DFT-LDA predicts that NbIrZn in P-6m2 has a calculated band gap of 0.00 eV.
HSE06 hybrid DFT predicts that Li4Te3S in P1 has a calculated band gap of 1.24 eV.
DFT (PBEsol) gives In2YNaCl6 in R3 (at the lattice parameters of NaScIn2Cl6) a calculated band gap of 3.29 eV.
HSE12s gives AgCu3SnMg in R3m a calculated band gap of 0.00 eV.
PBE0 predicts that PdBaO3 in P63mc has a calculated band gap of 4.06 eV.
HSE06 hybrid DFT gives Zn2AcPN4 in I-42m a calculated band gap of 2.69 eV.
HISS predicts that Ba2Ni3Ga in Pmm2 has a calculated band gap of 0.00 eV.
HSE06 hybrid DFT predicts that ZnPtSn in F-43m (on the lattice of MgPtSn) has a calculated band gap of 0.00 eV.
optB88-vdW predicts that SnZrBa2N4 in I-4 has a calculated band gap of 2.00 eV.
WC predicts that Pb2AlNbO6 in I4/m has a calculated band gap of 2.52 eV.
DFT-LDA gives RbLa2TlSe4 in P-6m2 a calculated band gap of 1.78 eV.
r2SCAN meta-GGA gives ZrCaO3 in Pm-3m (at the lattice parameters of CaGeO3) a calculated band gap of 3.66 eV.
HSEsol predicts that MoZr2TiN4 in P3m1 has a calculated band gap of 0.00 eV.
r2SCAN meta-GGA predicts that Zr3GeSn2 in P3m1 has a calculated band gap of 0.00 eV.
r2SCAN meta-GGA predicts that YPO2S in P3m1 has a calculated band gap of 2.48 eV.
GW (G0W0 from HSE06) gives stannite-type ZnCu2SiTe4 (P = 3 GPa) a calculated band gap of 1.19 eV. Measurements on ZnCu2SiTe4 (stannite, I-42m) at ambient pressure find a band gap of 1.47 eV (300 K, direct).
r2SCAN meta-GGA gives Ga2CuRh4Cr in P4/mmm (P = 5 GPa) a calculated band gap of 0.00 eV.
PBEsol+DMFT predicts that Mo in Im-3m (-0.8% biaxial strain in the (110) plane) has a calculated band gap of 0.00 eV. In the lab, unstrained Mo (Im-3m) shows a band gap of 0 eV (a metal, no gap).
r²SCAN+rVV10 predicts that MnAsSe4 in P-1 has a calculated band gap of 0.00 eV.
GAM gives Zn4Mg3Se7 in R3 a calculated band gap of 1.73 eV.
HSE06 hybrid DFT predicts that Al3GaIn2P6 in C222 has a calculated band gap of 2.27 eV.
DD-r²SCANH gives InCuBe2Te4 in I-42m a calculated band gap of 1.64 eV.
r²SCAN0 predicts that RhYTe in F-43m (-0.8% isotropic strain within the (111) plane) has a calculated band gap of 1.75 eV.
vdW-DF-cx predicts that Al4Cu4MoV3 in I4mm has a calculated band gap of 0.00 eV.